First-principles data

Calculations on the (010) surface plane of Cd4S3Te in #8 (d_slab = 8.5 Å) with DFT-HSE06 yield a γ_surf of 0.25 J m⁻².
With HSEsol, we obtain for the (100) surface plane of Ca2MoO5 in #5 (d_slab = 4.3 Å) (remark: doubtful: it includes the strain energy of another functional's geometry) a γ_surf of 1.39 J m⁻².
With DFT-HSE06, we obtain for Ba2SiO4 in P21/m a volume of 18.1 Å³/atom. As measured, Ba2SiO4 (Pnma) has a volume of 15.84 Å³/atom (diffraction).
Calculations on SrCu3O4 in #65 with r²SCAN+D3(BJ) yield a theoretical largest gap near E_F of 0.488 eV and a theoretical HOMO-LUMO gap of 0.488 eV.
With DFT-HSE06, we obtain for the (010) surface plane of GaAl2As2Sb in #44 (d_slab = 18.5 Å) an ionization potential of 5.11 eV.
With DFT-HSE06, we obtain for Bi_Se (site 1 of 3) in Cd3HgSe4 in #31 (substitution level 1/16) a theoretical largest gap near E_F of 0.441 eV and a theoretical HOMO-LUMO gap of 0.000 eV.
Calculations on the (100) surface plane of ScNbCo2Sb2 in #31 (d_slab = 10.5 Å) with DFT (LDA) (remark: doubtful: it includes the strain energy of another functional's geometry) yield a γ_surf of 2.17 J m⁻².
With DFT-PBEsol, we obtain for HfTaFe2Ga10 in #139 a volume of 15.5 Å³/atom.